compound & space group & system & functional & remark & result & measured \\
\hline
BaBe(AsO$_{4}$)F (010) surface & Cc & - & HSE06, as a correction to r2SCAN+rVV10 & - & IP (HSE06) 8.70 eV; HSE06 electron affinity 2.00 eV & - \\
EuTl$_{3}$ & P6$_{3}$/mmc & - & r2SCAN+rVV10 & - & elongation of the equilibrium crystal shape 1; flatness of the equilibrium crystal habit 1.01; Wulff-averaged surface energy 0.712 J/m^2; nanoparticle formation energy (size 5 nm) -0.208 eV/atom; particle sphericity from the Wulff construction 0.97 & - \\
fluorite-type PtSn$_{2}$ & Fm$\bar{3}$m & - & LDA & - & theoretical density 10.93 g/cc; E$_{hull}$ (compound itself excluded from the hull) -15 meV/atom; DOS at the Fermi level 0.33 per eV per atom & - \\
Er5Tl3 & I4/mcm & (114) surface & r2SCAN+rVV10 & - & surface energy σ 1.32 J/m^2 & - \\
Heusler Ni2TiGa & Fm-3m & - & the RPA on formation and cohesion (on r2SCAN's orbitals) & from hcp Ti & ACFDT-RPA formation energy -0.55 eV/atom & formation enthalpy = -170 kJ/mol (give or take 0.023, by high-temperature direct reaction calorimetry) \\
Ca$_{2}$Pd$_{2}$Ag (001) surface & Immm & - & PET-MAD & - & E$_{ads}$(H$_{2}$O, molecular) (MLIP energies and geometries) -0.91 eV & - \\
La$_{2}$Mn$_{3}$ZnGe$_{4}$ & P$\bar{4}$m2 & - & r2SCAN & - & average vacancy-set energy 1.16 eV & - \\
CrNi15Si24 & P3m1 & - & r2SCAN & - & average volume per atom 13.0 Å3/atom & - \\
A-site-ordered perovskite YCu$_{3}$Mn$_{4}$O$_{12}$ & Im$\bar{3}$ & - & r2SCAN & - & theoretical electronic band gap 0.00 eV & - \\
Hf2In5 & P4/mbm & - & r2SCAN & - & shear modulus μ 51 GPa; Young's modulus 128 GPa & - \\
N-Nb$_{2}$O$_{5}$ (001) surface & - & - & the study of adsorption in HSE06 (starting from r2SCAN's structures) & - & ΔE$_{ads}$(CO) at the HSE06 level -0.21 eV & - \\
ordered GaSb$_{0.5}$P$_{0.5}$ & I$\bar{4}$2d & - & HSE06+D3 & - & theoretical min. direct gap 1.75 eV; theoretical band gap with SOC 1.48 eV; theoretical density 5.21 g/cc; E$_{hull}$ (compound itself excluded from the hull) 33 meV/atom & - \\
CaCu5-type SrPt$_{5}$ (21$\bar{3}$0) surface & - & - & r2SCAN & - & surface energy σ 1.64 J/m^2 & - \\
NiGeTeO$_{6}$ & P4$_{2}$nm & - & r2SCAN+U+rVV10 & - & bulk modulus 218 GPa & - \\
Y$_{2}$HgO$_{4}$ (111) surface & C2/m & - & r2SCAN & - & surface energy σ 0.79 J/m^2 & - \\
AgCd$_{2}$InSe$_{4}$ & I$\bar{4}$2m & temperature: 300 & HSE06 & - & lattice thermal cond. κ$_{latt}$ ∥ c (T = 300 K, HSE06, Boltzmann eq.) 3.11 W/mK & - \\
KNd2CuS4 & Cmcm & neutral S vacancy, S-rich & r2SCAN+rVV10 & - & defect formation energy 4.09 eV & - \\
Ca$_{16}$Mo$_{15}$SiO$_{48}$ & P$\bar{1}$ & - & r2SCAN+U & - & magnetization M 0.03 μB/atom & - \\
Y$_{3}$GeO$_{7}$ & C222$_{1}$ & - & r2SCAN & - & bulk modulus 160 GPa & - \\
BaIn$_{2}$Te$_{4}$ & Cccm & substitutional zinc on the indium site & the study of a defect (r2SCAN+rVV10, against HSE06's band edges, with one trapped carrier's self-interaction removed) & - & defect formation energy E$_{f}$ (E$_{F}$ at midgap, most favorable chemical potentials) 0.56 eV & - \\
Ta$_{4}$Nb$_{4}$Ru & I4/mmm & - & r2SCAN+rVV10 & - & E$_{surf}$ for the lowest-energy termination of the most easily formed face 2.47 J/m^2; work function of the most stable termination of the lowest-energy surface 4.76 eV & - \\
Y$_{2}$Si$_{3}$O$_{3}$N$_{4}$ & P2$_{1}$ & - & DD-RSH-CAM with spin-orbit coupling & - & theoretical electronic band gap 5.62 eV & - \\
Y$_{4}$Ga$_{2}$O$_{9}$ & P2$_{1}$/c & - & r2SCAN & - & position of the hole polaron level relative to the valence band edge 2.24 eV; self-trapping energy E$_{ST}$ of a hole 0.834 eV & - \\
ordered AlAs$_{0.5}$P$_{0.5}$ & P$\bar{4}$m2 & - & the study of doping limits (r2SCAN, against HSE06's band edges) & - & n-type Fermi-level pinning position below the conduction band edge -1.01 eV; p-type dopability limit above the valence band edge -0.23 eV & - \\
MgNi15Si8O32 & C2/m & - & r2SCAN+U & - & theoretical density 5.21 g/cc; E$_{hull}$ (compound itself excluded from the hull) 3 meV/atom & - \\
Na2UGeO6 & P42/m & - & r2SCAN+rVV10 & - & magnetization M 0.00 μB/atom & - \\
Sr12Ga14O33 & I-4 & - & HSE06 & - & theoretical electronic band gap 2.39 eV & - \\
Ca$_{3}$Mg$_{2}$Ni$_{13}$ & R$\bar{3}$m & - & r2SCAN & - & shear modulus μ 60 GPa; Young's modulus 154 GPa & - \\
antiperovskite MgNi$_{3}$C & - & - & r2SCAN & the magnetic order is undecided & magnetization M 0.11 μB/atom & - \\
Hg(OH)F & P2$_{1}$2$_{1}$2$_{1}$ & - & r2SCAN+rVV10 & - & ΔH$_{f}$ -1.17 eV/atom & - \\
Ho$_{3}$Cu$_{4}$Ge$_{4}$ & Immm & - & r2SCAN & - & theoretical density 9.14 g/cc; E$_{hull}$ (compound itself excluded from the hull) -30 meV/atom; DOS at the Fermi level 0.19 per eV per atom & - \\
TaMo$_{2}$ (116) surface & I4/mmm & - & r2SCAN & - & surface energy σ 3.27 J/m^2 & - \\